With HSE06 hybrid DFT, we obtain for columbite-type SnO$_{2}$ ([010]–[100] shear strain: +5.4%) a calculated smallest direct gap of 3.147 eV. As measured, SnO2 (Pbcn) has a band gap of 3.74 eV (film, optical transmission).

Calculations on CaO (space group No. 194) with HISS yield a calculated smallest direct gap of 5.949 eV. As measured, CaO (phase not stated) has a smallest direct gap of 6.88 eV (2 K, at X).

Calculations on SrPtO3 (space group Imma) (+1% biaxial strain in the (100) plane) with HISS yield a calculated smallest direct gap of 2.216 eV, a total energy per atom referenced to zero strain of 2.915 meV atom⁻¹ and a mean in-plane stress (negative in compression) of 3.834 GPa.

Calculations on Ga$_{2}$ZnSiAs$_{4}$ (space group No. 121) (+1% (100) biaxial strain) with r2SCAN+D4 yield a calculated smallest direct gap of 1.107 eV.

With HSE06 hybrid DFT, we obtain for fluorite CaF$_{2}$ ([001]–[110] shear strain: +2.25%) a calculated smallest direct gap of 9.703 eV. Measurements on unstrained CaF2 (Fm-3m) find a smallest direct gap of 12.1 eV (far-UV reflectance).

With HSEsol, we obtain for Sn$_{2}$GeSTe$_{2}$ (space group No. 156) (at 2 GPa) a calculated smallest direct gap of 0.432 eV.

With HSE06 hybrid DFT, we obtain for Ga4NAs2Sb (space group I-4) a calculated smallest direct gap of 0.404 eV.

Calculations on wurtzite InAs with HISS yield a calculated smallest direct gap of 0.870 eV. When InAs (wurtzite, P63mc) is measured, the band gap is 0.44 eV (nanostructure, 300 K, polarized photocurrent spectroscopy).

Calculations on CuScSe$_{2}$ (space group No. 62) with HSE06 hybrid DFT yield a calculated smallest direct gap of 1.956 eV.

Calculations on YFrSe$_{2}$ (space group No. 166) (-1.6% [11$\bar{2}$0] uniaxial strain) with HSE06 hybrid DFT yield a calculated smallest direct gap of 2.908 eV, a total energy per atom referenced to zero strain of 1.499 meV atom⁻¹ and a uniaxial stress σ (positive in tension) of -0.907 GPa.

With DFT (PBEsol), we obtain for Au$_{2}$Rb$_{6}$IBr$_{3}$ (space group No. 5) a calculated smallest direct gap of 3.385 eV.

Calculations on NaYOsH6 (space group F-43m) (at 8 GPa) with PBEsol+SOC yield a calculated smallest direct gap of 2.789 eV.